Benchmark for C5H5Cl2N3 (Iba2)

Volume. Calculations give 10.75 Å³/atom with r²SCAN+rVV10. Measurements give 11.09 Å³/atom (103 K, diffraction).